CsAcSSe (space group R3m, no. 160) by r2SCAN → E_form -2.13 eV/atom
Zn2Ge2Bi3As (space group C2, no. 5) by r2SCAN → V/N 29.1 Å³ per atom
HfGeO4 (space group Pmmm, no. 47) by r2SCAN → V/N 11.0 Å³ per atom; vs experiment: HfGeO4 (I41/a): volume 10.34 Å³/atom (diffraction)
NbWO4 (space group P-421m, no. 113) by r2SCAN → V/N 11.5 Å³ per atom